{"compound": "Na2PbF2I4", "space_group": "I4/mmm, no. 139", "method": "r²SCAN", "ΔEf [eV atom⁻¹]": -1.32}
{"compound": "intermetallic NbNi2", "space_group": "I4/mmm, no. 139", "method": "GGA-PBEsol", "lowest ω_opt(Γ) (< 0 if imaginary) [cm⁻¹]": 189.4}
{"compound": "SnSi7C3Ge5", "space_group": "R3m", "method": "GGA-PBEsol", "density of electronic states g(E) within roughly 0.4 eV on either side of the Fermi level [states/eV per atom]": 0.135}
{"compound": "calcite-type InBO3", "space_group": "R-3c", "method": "r²SCAN", "mass per unit volume [g cm⁻³]": 5.473, "mean distance to the closest neighbouring atom [Å]": 1.538, "lattice parameter a [Å]": 4.850, "lattice parameter c [Å]": 15.51, "mean bond length between the In site and its 6 nearest neighbours [Å]": 2.174, "measured": "a = 4.823, c = 15.456 Å (calcite type)"}
{"compound": "Ti12CO3N2", "space_group": "Cmm2, no. 35", "method": "r2SCAN+rVV10", "average volume per atom [Å³/atom]": 12.3}
{"compound": "vanadium hafnium selenide VHf2Se6", "space_group": "P-31m, no. 162", "method": "rVV10", "bulk modulus [GPa]": 38}
{"compound": "CuAsSe4", "space_group": "I4_1md, no. 109", "method": "r²SCAN", "ΔEf [eV atom⁻¹]": 0.19}
{"compound": "rubidium bromide RbBr", "space_group": "R3m, no. 160", "method": "HISS", "electron effective mass [mₑ]": 0.39}
{"compound": "beta-Mn2V2O7", "space_group": "C2/m, no. 12", "system": "(001) biaxial strain, ε = -0.8%", "method": "GGA-PBEsol", "remark": "doubtful: it relaxed to a cell whose proportions differ from the given one's by over 8%", "max. atomic spin moment ms [Bohr magnetons]": 3.840, "strain energy Es [meV atom⁻¹]": 0.734, "avg. in-plane stress (+ = tension) [GPa]": -1.209, "measured": "unstrained Mn2V2O7 (alpha, triclinic, P-1): ordered moment = 5.19 μB (single crystal, for Mn, 4 K, single-crystal neutron diffraction refinement)"}
{"compound": "hafnium ruthenium palladium arsenide Hf2RuPdAs2", "space_group": "I-42d, no. 122", "method": "r²SCAN", "average volume per atom [Å³/atom]": 18.6}
{"compound": "cadmium zinc telluride CdZn5Te6", "space_group": "P3m1, no. 156", "method": "Stillinger-Weber (force field)", "average volume per atom [Å³/atom]": 29.3}
{"compound": "manganese vanadium selenide MnVSe3", "space_group": "P2_1/m, no. 11", "system": "(001) biaxial strain, ε = +2.25%", "method": "rVV10", "density of electronic states g(E) within roughly 0.2 eV on either side of the Fermi level [states/eV per atom]": 0.552, "max. atomic spin moment ms [Bohr magnetons]": 3.103, "strain energy Es [meV atom⁻¹]": 4.256, "avg. in-plane stress (+ = tension) [GPa]": 1.494}
{"compound": "Fe6PtPdAg2", "space_group": "P4mm", "system": "on the lattice of Fe6PtPdNi2", "method": "HSE", "remark": "doubtful", "spin polarisation in the vicinity of the Fermi level [%]": -44.87}
{"compound": "InTlCl6", "space_group": "R-3", "method": "SevenNet-0 (machine-learned potential)", "remark": "without LO-TO splitting", "top zone-centre optical mode [cm⁻¹]": 287}
{"compound": "titanium palladium silicide TiPdSi", "space_group": "P-62m, no. 189", "method": "HSE", "ΔEf [eV atom⁻¹]": -0.92}
{"compound": "RuIn3", "space_group": "P42/mnm", "system": "+1% uniaxial strain along [100], other dimensions held", "method": "HSE", "theoretical Eg^dir [eV]": 1.121, "strain energy Es [meV atom⁻¹]": 0.873, "uniaxial stress (+ tensile, − compressive) [GPa]": 1.690}
{"compound": "nickel lead hydride NiPbH6", "space_group": "R-3m, no. 166", "system": "(10-10) biaxial strain, ε = -2.4%", "method": "TPSSh", "theoretical bandgap energy [eV]": 2.91}
{"compound": "Cd4Hg2SeSTe4", "space_group": "C222, no. 21", "system": "(001) biaxial strain, ε = -0.5%", "method": "HSE", "average volume per atom [Å³/atom]": 32.4}
{"compound": "Cs2RhCl2Br4", "space_group": "I4/mmm, no. 139", "method": "r²SCAN", "magnetic moment [μB/atom]": 0.11}
{"compound": "PbLa3Te4", "space_group": "Cmmm", "method": "r²SCAN", "density of electronic states g(E) within roughly 0.2 eV on either side of the Fermi level [states/eV per atom]": 0.732}
{"compound": "In6AlP3As4", "space_group": "R3m", "system": "at 2 GPa", "method": "r²SCAN", "density of electronic states g(E) within roughly 0.4 eV on either side of the Fermi level [states/eV per atom]": 0.393}
{"compound": "cesium mercury tin sulfide Cs2HgSnS4", "space_group": "C2, no. 5", "method": "r²SCAN", "ΔEf [eV atom⁻¹]": -0.90}
{"compound": "delafossite GaCuO2", "space_group": "R-3m", "method": "MACE-MPA-0 (machine-learned potential)", "ΔEf [eV atom⁻¹]": -1.47}
{"compound": "intermetallic Fe2Co3Pt", "space_group": "P-3m1, no. 164", "system": "-1.2% strain applied along the [0001] axis", "method": "GGA-PBEsol", "magnetic moment [μB/atom]": 1.75}
{"compound": "Sc2Ta2BC2", "space_group": "P1, no. 1", "method": "SevenNet-0 (machine-learned potential)", "remark": "without LO-TO splitting", "top zone-centre optical mode [cm⁻¹]": 632}
{"compound": "NaBaHfNbO6", "space_group": "F-43m, no. 216", "method": "GGA-PBEsol", "average volume per atom [Å³/atom]": 13.4}
{"compound": "Ti5Co4Ag", "space_group": "P4/mmm", "method": "GGA-PBEsol", "remark": "doubtful", "spin polarisation in the vicinity of the Fermi level [%]": 11.95}
{"compound": "TiPd2", "space_group": "I4/mmm", "system": "at 15 GPa", "method": "OFR2", "density of electronic states g(E) within roughly 0.2 eV on either side of the Fermi level [states/eV per atom]": 0.623, "Fermi-surface average of vF [10⁵ m/s]": 3.541}
{"compound": "intermetallic CoNiCu4Al4", "space_group": "Cm, no. 8", "method": "r²SCAN", "shortest Al–neighbor distance in the first coordination shell [Å]": 2.296, "distance from Al to its farthest first-shell neighbor [Å]": 3.030}
{"compound": "cobalt platinum nickel silicide CoPtNi2Si5", "space_group": "Imm2, no. 44", "system": "(001) biaxial strain, ε = +4.5%", "method": "PET-OMat-S (machine-learned potential)", "strain energy Es [meV atom⁻¹]": 18.71, "avg. in-plane stress (+ = tension) [GPa]": 5.039}
{"compound": "PdTeBr", "space_group": "C2/m, no. 12", "method": "HSE", "theoretical bandgap energy [eV]": 0.91}
{"compound": "C14H8Fe2N6O4S4", "space_group": "P-1, no. 2", "method": "TM", "max. atomic spin moment ms [Bohr magnetons]": 2.030}